Computed values

NaCl-type LaTe by PBE0 -> mean atomic volume 33.6 Å3/atom; vs experiment: volume 33.11 Å³/atom (diffraction)
CoFe2O4 [Imma] by PBEsol -> mean atomic volume 9.9 Å3/atom
chalcopyrite CuInSe2 [I-42d] by vdW-DF3-opt2 -> mean atomic volume 24.8 Å3/atom; vs experiment: volume 24.29 Å³/atom (diffraction)
ScTbO$_3$ [Pnma, no. 62] by LAK -> mean atomic volume 12.6 Å3/atom; vs experiment: volume 12.39 Å³/atom (diffraction)